DFT results

According to r²SCAN+U, Mn2Si3O25P6 [R-3] has a mean atomic volume of 12.5 Å³ per atom.

At the r²SCAN level, Zr2Gd2O7 [Pmm2] shows a mean atomic volume of 13.4 Å³ per atom.

Experimentally, Zn4CsAs3 (P4/mmm) has a volume of 23.08 Å³/atom (200 K, diffraction). At the r²SCAN level, Zn4CsAs3 [P4/mmm] shows a mean atomic volume of 23.3 Å³ per atom.

At the r²SCAN+rVV10 level, Bi4Rh3 [C2/m] shows a mean atomic volume of 22.1 Å³ per atom.

At the r²SCAN level, YPd5Cd2 [I4/mmm] shows a mean atomic volume of 17.1 Å³ per atom.

At the r²SCAN level, AgAu2Al6 [P-3m1] shows a mean atomic volume of 18.2 Å³ per atom.

At the r²SCAN level, Ta7EuO19 [P6_322] shows a mean atomic volume of 12.5 Å³ per atom.

At the r²SCAN level, GaCa2Si3 [Imm2] shows a mean atomic volume of 20.7 Å³ per atom.

According to r²SCAN, Nb4La3C5 [Immm] has a mean atomic volume of 18.0 Å³ per atom.

According to r²SCAN+rVV10, Na6SeS5 [P321] has a mean atomic volume of 21.9 Å³ per atom.

According to r²SCAN+rVV10, TaBaF7 [Pa-3] has a mean atomic volume of 13.2 Å³ per atom.

At the r²SCAN level, Rh6Pd30Te23 [P1] shows a mean atomic volume of 21.4 Å³ per atom.

According to r²SCAN, Tl2Pd5Y [I4/mmm] has a mean atomic volume of 20.5 Å³ per atom.

At the HSE06+D3 level, HfMgO3 [R-3] shows a mean atomic volume of 11.2 Å³ per atom.

According to r²SCAN, Ti8K3O8N4 [P-3m1] has a mean atomic volume of 12.0 Å³ per atom.

According to r²SCANh, BeMg11Si12As24 [P1] has a mean atomic volume of 22.9 Å³ per atom.

At the r²SCAN level, Ca12CoMn3Zr16O48 [P1] shows a mean atomic volume of 13.2 Å³ per atom.

As measured, MgGeO3 (R-3) has a volume of 9.67 Å³/atom (diffraction). At the r²SCAN+rVV10 level, ilmenite-type MgGeO3 [R-3] shows a mean atomic volume of 9.6 Å³ per atom.

At the r²SCAN+rVV10 level, BiCa2Br [I4_1/amd] shows a mean atomic volume of 31.7 Å³ per atom.

At the r²SCAN+U level, Ti7Ca8H4O20 [P1] shows a mean atomic volume of 11.6 Å³ per atom.

At the r²SCAN+rVV10 level, ScTlTe2 [R-3m] shows a mean atomic volume of 31.1 Å³ per atom.

At the r²SCAN+rVV10 level, Zn5P2Se2 [P-4m2] shows a mean atomic volume of 19.8 Å³ per atom.

At the r²SCAN+rVV10 level, K4MgS3 [C2/m] shows a mean atomic volume of 31.9 Å³ per atom.

At the r²SCAN+U level, Na3MoO5 [P42/ncm] shows a mean atomic volume of 15.2 Å³ per atom.